r²SCAN gives K3NaMoWO8 (P3m1) a mean atomic volume of 17.0 Å³/atom. HSE predicts that Ag4Al3 (Immm) (+1% biaxial strain parallel to (001)) has a mean atomic volume of 16.8 Å³/atom. r2SCAN+D3(BJ) predicts that SiN2 (Pa-3) (+2% uniaxial strain along [111]) has a mean atomic volume of 7.4 Å³/atom. rVV10 predicts that CaO4Br2 (Ccce) has a mean atomic volume of 16.0 Å³/atom. r²SCAN predicts that CsLiAg2Br4 (I222) has a mean atomic volume of 32.4 Å³/atom. HSE predicts that Cd3HgS2Se2 (R3m) (+3% biaxial strain parallel to (10-10)) has a mean atomic volume of 28.1 Å³/atom. r²SCAN predicts that ordered Mg0.875Zn0.125O (R-3m) has a mean atomic volume of 9.3 Å³/atom. vdW-DF3-opt1 predicts that YPd2Cd (P6_3/mmc) (pressure: 9 GPa) has a mean atomic volume of 18.3 Å³/atom. r²SCAN gives Ca4Si2Se7S (Pm) a mean atomic volume of 25.6 Å³/atom. HISS gives Pt2SnPb (P-6m2) a mean atomic volume of 20.8 Å³/atom. sX-LDA gives GaB2As2Sb (P3m1) a mean atomic volume of 17.4 Å³/atom. As measured, unstrained CeO2 (Fm-3m) has a volume of 13.20 Å³/atom (diffraction). revTPSS predicts that ceria (CeO2) (-3% biaxial strain parallel to (110)) has a mean atomic volume of 13.0 Å³/atom. As measured, Rb2O (Fm-3m) has a volume of 25.52 Å³/atom (diffraction). HSE predicts that antifluorite rubidium oxide has a mean atomic volume of 26.0 Å³/atom. r²SCAN predicts that Sr2CaSe3 (P-3m1) has a mean atomic volume of 29.3 Å³/atom. MACE-MPA-0 (machine-learned potential) predicts that ScCdNi4 (F-43m) has a mean atomic volume of 13.6 Å³/atom. SevenNet-l3i5 (machine-learned potential) gives Ta3In3Al2 (P-62m) a mean atomic volume of 18.8 Å³/atom.